According to HSE06, CuAl2-type Cr2B (at 4.5 GPa) has a volume per atom of 8.9 Å³/atom. When Cr2B (I4/mcm) at ambient pressure is measured, the volume is 9.67 Å³/atom (diffraction).
At the vdW-DF3-opt1 level, Li2TeCl6 in P-31m (P-31m order with 33% unlike pairs) shows a volume per atom of 21.0 Å³/atom.
At the r2SCAN level, orthorhombic Fe2MnGe3 in Cmmm shows a volume per atom of 14.8 Å³/atom.
At the HSE06+D3(BJ) level, orthorhombic TeS2 in P212121 shows a volume per atom of 25.4 Å³/atom.
According to PBEsol, rhombohedral PbIn2CoO6 in R3 has a volume per atom of 12.5 Å³/atom.
According to BLYP+D3(BJ), tetragonal SnMg2Te4 in I-42m has a volume per atom of 33.9 Å³/atom.
At the HSE06 level, rhombohedral CuSc5Se6S2 in R3m (-1% biaxial strain in the (0001) plane) shows a volume per atom of 23.3 Å³/atom.
According to r2SCAN, tetragonal Ga5CoU in P4/mmm (+1.5% biaxial strain in the (001) plane) has a volume per atom of 17.0 Å³/atom. In the lab, unstrained Ga5CoU (P4/mmm) shows a volume of 17.24 Å³/atom (diffraction).
According to PBEsol, tetragonal Sn3InAg4Ba2 in P-4m2 has a volume per atom of 25.8 Å³/atom.
At the HSE06+D3 level, C10H12N2O8Se2 in P-1 shows a volume per atom of 11.1 Å³/atom.
At the PET-OMat-S (machine-learned potential) level, hexagonal Zn6La2Ca in P6/mmm (-0.75% uniaxial strain along [0001]) shows a volume per atom of 22.7 Å³/atom.
At the PBEsol level, Mn2FeCo in Amm2 (-0.5% biaxial strain in the (001) plane) shows a volume per atom of 10.0 Å³/atom.
According to MACE-MPA-0 (machine-learned potential), tetragonal Pd3CoTa8 in P4/mmm has a volume per atom of 16.8 Å³/atom.
According to r²SCAN+D3(BJ), trigonal TiMo2WSe8 in P3m1 (+1.2% uniaxial strain along [11-20]) has a volume per atom of 21.0 Å³/atom.
According to r2SCAN, NiAgCu5 in R3m (+1% biaxial strain in the (0001) plane) has a volume per atom of 12.4 Å³/atom.
At the HSE06 level, tetragonal AlAgCo2 in P4/mmm (remark: doubtful: it relaxed to a cell whose proportions differ from the given one's by over 8%) shows a volume per atom of 13.8 Å³/atom.